Calculated properties

Within hybrid DFT (HSE06), IrSBr5 (space group P-1) is found to have a calculated band gap of 2.58 eV.
Within DD-r2SCANH with spin-orbit coupling, Mg2NbN3 (magnesium niobium nitride) (space group C2/c) is found to have a calculated band gap of 1.30 eV.
Within hybrid DFT (HSE06), LaMoO4Br (space group P-1) is found to have a calculated band gap of 3.24 eV.
PtAu5In2 (space group Pmm2) was studied in DFT (r2SCAN), where its calculated band gap equals 0.00 eV.
Within DFT (r2SCAN), VW4C5 (vanadium tungsten carbide) (space group P-6m2) is found to have a calculated band gap of 0.00 eV.
TaWB2O8 (space group I-4m2) was studied in hybrid DFT (HSE06), where its calculated band gap equals 2.43 eV.
alpha-KLuW2O8 was studied in hybrid DFT (HSE06), where its calculated band gap equals 5.04 eV.
LiLa2ReO6 (lithium lanthanum rhenium oxide) (space group P21/c) was studied in DFT-PBE, where its calculated band gap equals 0.06 eV.
Within PBE0, Li2BeGeO4 (space group I-4) is found to have a calculated band gap of 7.30 eV.
SnSiO3 (space group Pm-3m) was studied in DFT-PBE, where its calculated band gap equals 0.83 eV.
Within hybrid DFT (HSE06), NaSbTe2 (space group C2/c) is found to have a calculated band gap of 0.72 eV. As measured, NaSbTe2 (alloy, Fm-3m) has a band gap of 0.47 eV.
Rb2CdSi4S10 (space group I-4) was studied in hybrid DFT (HSE06), where its calculated band gap equals 4.43 eV.
Co2ZrSb (cobalt zirconium antimonide) (space group Fm-3m) was studied in DFT (r2SCAN), where its calculated band gap equals 0.00 eV.
LaB2N3 (space group P21) was studied in DFT (r2SCAN), where its calculated band gap equals 2.73 eV.
the Ca-Pt-Au compound Ca2PtAu (space group Amm2) was studied in DFT (r2SCAN), where its calculated band gap equals 0.00 eV.
gamma-MnS (space group P63mc) was studied in hybrid DFT (HSE06), where its calculated band gap equals 3.94 eV.
Within hybrid DFT (HSE06), SrLaScO4 (strontium lanthanum scandium oxide) (space group Cmc21) is found to have a calculated band gap of 5.40 eV.
Within HSEsol, ordered Cs0.5K0.5AuCl3 (space group I-4m2) is found to have a calculated band gap of 1.39 eV.
Zr3Ni4Sb4 (space group P-43m) was studied in DFT (r2SCAN), where its calculated band gap equals 0.80 eV.
Ba2HgWO6 (barium mercury tungsten oxide) (space group Fm-3m) was studied in hybrid DFT (HSE06), where its calculated band gap equals 3.86 eV.
Within DFT (r2SCAN), Ti2Mn2H (titanium manganese hydride) (space group Imma) is found to have a calculated band gap of 0.00 eV.
Y3Au4Si4 (yttrium gold silicide) (space group Immm) was studied in DFT (r2SCAN), where its calculated band gap equals 0.00 eV.
calcite-type MgCO3 was studied in hybrid DFT (HSE06), where its calculated band gap equals 7.19 eV.
cubic double perovskite Sr2AlNbO6 was studied in DFT (r2SCAN), where its calculated band gap equals 3.50 eV.
Within DD-r2SCANH with spin-orbit coupling, BaSrPtH6 (barium strontium platinum hydride) (space group Aea2) is found to have a calculated band gap of 2.53 eV.
Tl2HgSnSe4 (thallium mercury tin selenide) (space group I-42m) was studied in an optimally tuned hybrid with spin-orbit coupling, where its calculated band gap equals 1.03 eV. Experimentally, Tl2HgSnSe4 (I-42m) has a band gap of 1.26 eV.
MgP4 (magnesium phosphide) (space group P21/c) was studied in DD-r2SCANH, where its calculated band gap equals 1.83 eV.
Within hybrid DFT (HSE06), AgAuSe3 (space group P21/m) is found to have a calculated band gap of 0.00 eV.
SbSI3Cl6 (space group R-3m) was studied in r2SCAN+D4, where its calculated band gap equals 0.75 eV.
Within hybrid DFT (HSE06), BaLu2ThO6 (barium lutetium thorium oxide) (space group Pmn21) is found to have a calculated band gap of 5.81 eV.
NiS2 (nickel sulfide) (space group Pnnm) was studied in HSE06+D3, where its calculated band gap equals 1.79 eV. Measurements on NiS2 (cubic pyrite, Pa-3) find a band gap of 0.3 eV (300 K, optical studies).
Within hybrid DFT (HSE06), KCN (space group R3m) is found to have a calculated band gap of 6.71 eV.